PtSSe, nanosheet, -2% biaxial strain in its plane
functional: PBEsol
remark: doubtful
EA: 4.8 eV

NbC (P6$_{3}$/mmc)
functional: PET-MAD-S 1.6 (machine-learned potential)
cell volume per atom: 13 Å3/atom
experimental value: NbC (Fm-3m): volume = 11.16 Å³/atom (diffraction)

Cu$_{2}$NI (I-4m2), at 6 GPa
functional: PET-OMAD-S (machine-learned potential)
cell volume per atom: 18 Å3/atom

coesite (SiO2) (C2/c)
functional: PBEsol
shortest O–neighbor distance in the first coordination shell: 1.607 Å
longest O–neighbour distance in the first coordination sphere: 1.631 Å

YAlN$_{2}$ (P4/mmm), on the lattice of YScN2
functional: PBE
remark: without LO-TO splitting
maximum zone-center phonon frequency (no LO-TO splitting): 520 cm-1

RuPdZn2 (Pmm2)
functional: LDA
transverse sound velocity v$_{t}$ of the polycrystalline aggregate: 2.649 km s⁻¹
θ$_{D}$ from elastic constants: 373.0 K

2H-WTe$_{2}$
functional: rVV10
lowest optical phonon frequency at Γ (imaginary shown as negative): 20.94 cm-1

rhombohedral KNbO3 (R3m), +1% uniaxial strain along [11-20], other dimensions held
functional: PBE
electron effective mass m*: 0.90 m0

L10 NiFe, started as Cmmm
functional: PBEsol
magnetic moment: 1.6 μ_B/atom
experimental value: Fe0.5Ni0.5 (alloy, Fm-3m): saturation moment per atom = 1.65 μB (magnetisation)

Pb2HfTiO6 (Pmm2), +1% biaxial strain in the (100) plane, other dimensions held
functional: PBEsol
⟨d$_{NN}$⟩: 2.045 Å
shortest Pb–neighbor distance in the first coordination shell: 2.489 Å
longest Pb–neighbour distance in the first coordination sphere: 2.910 Å

TaC (P6$_{3}$/mmc), started as NiAs type
functional: r²SCAN
cell volume per atom: 12 Å3/atom
experimental value: TaC (Fm-3m): volume = 11.04 Å³/atom (diffraction)

In5GaAs6 (P-4m2)
functional: r²SCAN
theoretical density: 5.502 g/cm^3
⟨d$_{NN}$⟩: 2.604 Å
a: 4.266 Å
unit-cell edge length c: 18.13 Å
average distance from the As site to its 4 nearest neighbors: 2.615 Å

Ca$_{2}$P (R-3m), -1% biaxial strain in the (0001) plane
functional: r²SCAN+D3(BJ)
ε$_{⊥}$ (normal to the (0001) plane): 0.507 %

spinel CdAl$_{2}$O$_{4}$
functional: revPBE
remark: without LO-TO splitting
maximum zone-center phonon frequency (no LO-TO splitting): 735 cm-1

L10 NiCu (P4/mmm), -2.4% biaxial strain in the (001) plane, other dimensions held
functional: EAM (force field)
remark: without LO-TO splitting
maximum zone-center phonon frequency (no LO-TO splitting): 302 cm-1

GaTe, sheet, +1.5% biaxial strain in its plane
functional: PBE+D4
E(ε) − E(0): 2.761 meV/atom
average in-plane stress σ$_{2D}$ (+ tensile, − compressive): 1.060 N/m

Ba$_{2}$FeNbO$_{6}$ (P4/mmm), -0.8% biaxial strain in the (110) plane
functional: CHGNet 0.3.0 (machine-learned potential)
cell volume per atom: 14 Å3/atom

CoPd (Pm-3m)
functional: EAM (force field)
remark: doubtful: the cell is unstable against strain in DFT
elastic tensor component C$_{11}$: 142.2 GPa
elastic tensor component C$_{12}$: 165.9 GPa
elastic tensor component C$_{44}$: 88.52 GPa

Ho$_{2}$Ni$_{3}$Si$_{5}$ (Ibam)
functional: PBE
formation enthalpy: -0.8 eV/atom

wurtzite MgO (P63mc)
functional: PBE
remark: without LO-TO splitting
maximum zone-center phonon frequency (no LO-TO splitting): 516 cm-1
experimental value: MgO (rocksalt, Fm-3m): highest zone-centre phonon = 396 cm⁻¹ (single crystal, 300 K, infrared spectroscopic ellipsometry)

Hf$_{2}$ZrGeO$_{8}$ (P2/m)
functional: PBEsol
cell volume per atom: 12 Å3/atom

LuLaTa$_{2}$O$_{8}$ (P2)
functional: LDA
theoretical min. direct gap: 4.018 eV

ZrMoN$_{2}$ (P-3m1)
functional: LDA
remark: doubtful
average distance from the Zr site to its 6 nearest neighbors: 2.267 Å

Mg6AuAg (P4/mmm)
functional: PBEsol
density of states within about 0.2 eV of the Fermi energy: 0.340 states/eV per atom